Calculations on CaSn4Se5 (space group Immm) with r2SCAN (remark: doubtful: the k-points may have missed a band edge, or a crossing of bands) yield a computed largest gap near EF of 0.416 eV and a computed electronic gap between occupied and empty levels of 0.416 eV.
With r2SCAN0, we obtain for F substituting for N (next to 1 C) in CuC2N3 (space group Cmcm) (4.17% F) a computed largest gap near EF of 4.306 eV and a computed electronic gap between occupied and empty levels of 4.306 eV.
Calculations on neutral Va_S (site 4 of 5) in Hf2Sn3S10 (space group P-3m1) (45-atom simulation cell) with HSE06+D3(BJ) yield a computed largest gap near EF of 1.349 eV and a computed electronic gap between occupied and empty levels of 1.349 eV.
With LDA, we obtain for Pb_Zn in Zn2SiO4-II (substitution level 1/8) a computed largest gap near EF of 2.323 eV and a computed electronic gap between occupied and empty levels of 2.323 eV. In the lab, undoped Zn2SiO4 (willemite, R-3) shows a band gap of 5.4 eV.
With HSE06, we obtain for Mn_Sn in stannite-type Cu2CdSnSe4 (substitution level 1/4) (remark: doubtful: the moment doesn't fit the electron count, so bands are partly filled on this k-mesh) a computed largest gap near EF of 0.447 eV, a computed electronic gap between occupied and empty levels of 0.000 eV, a M_tot per cell of 3.739 Bohr magnetons and a maximum site-projected spin moment of 4.281 Bohr magnetons. Experiment gives undoped Cu2CdSnSe4 (I-42m) a band gap of 0.96 eV.
Calculations on SiS2 (space group P21/c) with HISS yield a computed largest gap near EF of 4.564 eV and a computed electronic gap between occupied and empty levels of 4.564 eV.
Calculations on Ga6TeSe2S3 (space group P3m1) with r2SCAN0 yield a computed largest gap near EF of 1.877 eV and a computed electronic gap between occupied and empty levels of 1.877 eV.
Calculations on neutral Al_As in Al4P2AsSb (space group I-4) (40-atom simulation cell) with PBEsol0 (remark: doubtful) yield a computed largest gap near EF of 1.216 eV.
Calculations on Bi_Se (site 1 of 2) in a sheet of Zr3S2Se4 (substitution level 1/12) with TASK (remark: doubtful) yield a computed largest gap near EF of 0.422 eV.
Calculations on CdHg3Se3Te (space group R3m) with PBE0-1/3 yield a computed largest gap near EF of 0.820 eV and a computed electronic gap between occupied and empty levels of 0.820 eV.
Calculations on alpha-MnMoO4 (space group C2/m) with HSE06 (remark: not the ground state) yield a computed largest gap near EF of 3.077 eV, a computed electronic gap between occupied and empty levels of 3.077 eV and a maximum site-projected spin moment of 4.556 Bohr magnetons.
With HISS, we obtain for Y_Mo in tetragonal SrMoO4 (x_Y = 25%) (remark: doubtful: the cell isn't fully relaxed) a computed largest gap near EF of 1.459 eV, a computed electronic gap between occupied and empty levels of 1.155 eV, a M_tot per cell of 3 Bohr magnetons and a maximum site-projected spin moment of 0.885 Bohr magnetons.
Calculations on N_O in RbGdO2 (space group R-3m) (substitution level 1/14) with r2SCAN yield a computed largest gap near EF of 1.846 eV and a computed electronic gap between occupied and empty levels of 1.155 eV.
Calculations on neutral Va_Cr (site 2 of 3) in pseudo-hollandite TlCr5S8 (28-atom simulation cell) with OFR2 (remark: not the ground state) yield a computed largest gap near EF of 0.504 eV and a computed electronic gap between occupied and empty levels of 0.000 eV.
With PBEsol, we obtain for Cl_O (site 2 of 3) in KInGe2O6 (space group C2/c) (substitution level 1/24) a computed largest gap near EF of 2.190 eV and a computed electronic gap between occupied and empty levels of 0.000 eV.
Calculations on Ga_Cd (site 2 of 3) in Cd3Zn2S5 (space group Cm) (substitution level 1/9) with PBEsol yield a computed largest gap near EF of 1.058 eV and a computed electronic gap between occupied and empty levels of 0.000 eV.
With HSE06, we obtain for In_Bi in RbK2BiI6 (space group R3) (substitution level 1/4) a computed largest gap near EF of 2.966 eV and a computed electronic gap between occupied and empty levels of 2.966 eV.
With r2SCANh, we obtain for Cd substituting for Au in Na3AuO2 (space group P42/mnm) (1 in 8) a computed largest gap near EF of 1.294 eV, a computed electronic gap between occupied and empty levels of 1.175 eV, a M_tot per cell of 1 Bohr magnetons and a maximum site-projected spin moment of 0.128 Bohr magnetons.
Calculations on P_S (next to 2 Ac, 1 La and 3 Rb) in Rb2AcLaS4 (space group P2/m) (substitution level 1/16) with HSE06 yield a computed largest gap near EF of 1.577 eV, a computed electronic gap between occupied and empty levels of 1.232 eV, a M_tot per cell of 1 Bohr magnetons and a maximum site-projected spin moment of 0.642 Bohr magnetons.
With HSE06, we obtain for Se_Te in a sheet of GeTe (x_Se = 6.25%) a computed largest gap near EF of 2.414 eV and a computed electronic gap between occupied and empty levels of 2.414 eV.
With HSE06, we obtain for I substituting for S in PdPt3S4 (space group P42/m) (1 in 16) a computed largest gap near EF of 1.015 eV and a computed electronic gap between occupied and empty levels of 0.000 eV.
Calculations on neutral Va_O in Ba2ScBiO6 (space group Fm-3m) (30-atom simulation cell) with DSH yield a computed largest gap near EF of 3.744 eV and a computed electronic gap between occupied and empty levels of 3.744 eV.
Calculations on K4Na2AsBi (space group P-6m2) with HSEsol yield a computed largest gap near EF of 0.418 eV and a computed electronic gap between occupied and empty levels of 0.418 eV.
With r2SCAN+SOC, we obtain for Fr2AgBiCl6 (space group Fm-3m) a computed largest gap near EF of 1.769 eV and a computed electronic gap between occupied and empty levels of 1.769 eV.